With PBE+U, we obtain for Rb$_{2}$Mn$_{2}$FeO$_{4}$ in C2/c a maximum spin magnetic moment on a single atom of 4.510 μ_B. Calculations on a two-dimensional structure of CdNi$_{2}$Br$_{6}$ with LDA yield a maximum spin magnetic moment on a single atom of 1.311 μ_B. With PBE+U, we obtain for MgGdCu$_{5}$ in Pnma a maximum spin magnetic moment on a single atom of 6.930 μ_B. With HSE06, we obtain for KVOTe in Pmm2 a maximum spin magnetic moment on a single atom of 2.198 μ_B. Calculations on quadruple perovskite Mn$_{7}$HgO$_{12}$ in R$\bar{3}$ with PBE+U yield a maximum spin magnetic moment on a single atom of 3.980 μ_B. With PBEsol, we obtain for SmCo2Al3 in P6/mmm (+1.5% biaxial strain in the (0001) plane, other dimensions held) a maximum spin magnetic moment on a single atom of 5.401 μ_B and an average in-plane stress (tensile positive) of 3.299 GPa. With r2SCAN, we obtain for V2PO5 in C2/c a maximum spin magnetic moment on a single atom of 2.350 μ_B. Measurements on it find an ordered moment of 1.2 μB (single crystal, for V, 4 K, single-crystal neutron diffraction). Calculations on Fe$_{5}$Pt$_{3}$Ni$_{2}$ in P2/m with LDA yield a maximum spin magnetic moment on a single atom of 2.593 μ_B. With PBEsol, we obtain for LiFePO4 in I-4 a maximum spin magnetic moment on a single atom of 3.473 μ_B and an energy relative to the Pnma phase of 54.03 meV per atom. Experiment gives LiFePO4 (Pnma) an ordered moment of 4.09 μB (for Fe). With r2SCAN, we obtain for KMnSe$_{2}$O$_{8}$ in P$\bar{1}$ a maximum spin magnetic moment on a single atom of 3.770 μ_B. With rev-vdW-DF2, we obtain for Ti$_{2}$NbVO$_{8}$ in Cmm2 a maximum spin magnetic moment on a single atom of 1.489 μ_B. Calculations on SnCu$_{3}$O$_{4}$ in P2/m (under 1.5 GPa pressure) with r2SCAN yield a maximum spin magnetic moment on a single atom of 0.620 μ_B.